Simulation summary

Measurements on KTiO5As (Pna21) find a = 13.138, b = 6.582, c = 10.787 Å (diffraction, on the paper's own axes).
Task: estimate the RPBE result for KTA (KTiO₅As).
Answer: cell parameter a 13.504 angstrom, cell parameter along the b axis 6.756 angstrom and unit-cell edge length c 11.057 angstrom

As measured, CePt (Cmcm) has a = 3.884, b = 10.845, c = 4.516 Å (diffraction, on the paper's own axes).
Task: estimate the rVV10 result for CePt (Cmcm).
Answer: cell parameter a 3.903 angstrom, cell parameter along the b axis 11.243 angstrom and unit-cell edge length c 4.488 angstrom

Task: estimate the LAK result for monoclinic V₄Ba₂Te₃O₁₈ (C2/c).
Answer: cell parameter a 20.036 angstrom, cell parameter along the b axis 5.720 angstrom, unit-cell edge length c 14.881 angstrom and β 99.27 deg

In experiments on Ta4Na2O11 (R-3c), a = 6.209, c = 36.619 Å (diffraction).
Task: estimate the rev-vdW-DF2 result for natrotantite (Ta₄Na₂O₁₁).
Answer: cell parameter a 6.229 angstrom and unit-cell edge length c 36.860 angstrom

In experiments on BiPdEr (F-43m), a = 6.595 Å (300 K, powder X-ray diffraction).
Task: estimate the DFT (LDA) result for half-Heusler BiPdEr.
Answer: cell parameter a 6.515 angstrom

Experiment gives NiS2 (Pa-3) a = 5.68 Å (cubic).
Task: estimate the optB88-vdW result for cubic NiS₂.
Answer: cell parameter a 5.658 angstrom

In the lab, PbBiO2Cl (Cmcm) shows a = 5.627, b = 12.425, c = 5.575 Å (diffraction, on the paper's own axes).
Task: estimate the r2SCAN+D4 result for PbBiO2Cl (Cmcm).
Answer: cell parameter a 5.631 angstrom, cell parameter along the b axis 12.384 angstrom and unit-cell edge length c 5.577 angstrom

Experimentally, WZnO4 (P2/c) has a = 4.68, b = 5.712, c = 4.933 Å (wolframite, powder x-ray diffraction, on the paper's own axes).
Q: What does DFT (LDA) give for sanmartinite (WZnO₄)?
A: The cell parameter a is 4.606 angstrom, the cell parameter along the b axis is 5.642 angstrom, the unit-cell edge length c is 4.867 angstrom and the β is 90.37 deg.

Q: What does BLYP give for monoclinic In₄P₆S₁₈ (P2₁/c) (remark: it relaxed far from the starting structure)?
A: The cell parameter a is 12.618 angstrom, the cell parameter along the b axis is 10.946 angstrom, the unit-cell edge length c is 19.090 angstrom and the β is 100.99 deg.

Measurements on Tl6SeI4 (P4/mnc) find a = 9.18, c = 9.68 Å.
Q: What does BLYP give for Tl6SeI4 (P4/mnc) (remark: it relaxed far from the starting structure)?
A: The cell parameter a is 10.361 angstrom and the unit-cell edge length c is 10.398 angstrom.

Experiment gives CrSmO3 (Pnma) a = 5.482, b = 7.632, c = 5.363 Å (orthorhombic perovskite, Pnma setting, powder XRD, on the paper's own axes).
Q: What does rev-vdW-DF2 give for perovskite CrSmO₃?
A: The cell parameter a is 5.537 angstrom, the cell parameter along the b axis is 7.629 angstrom and the unit-cell edge length c is 5.331 angstrom.

Experiment gives SrTe (Fm-3m) a = 6.66 Å (NaCl type, 298 K).
Q: What does optB86b-vdW give for rock-salt SrTe?
A: The cell parameter a is 6.650 angstrom.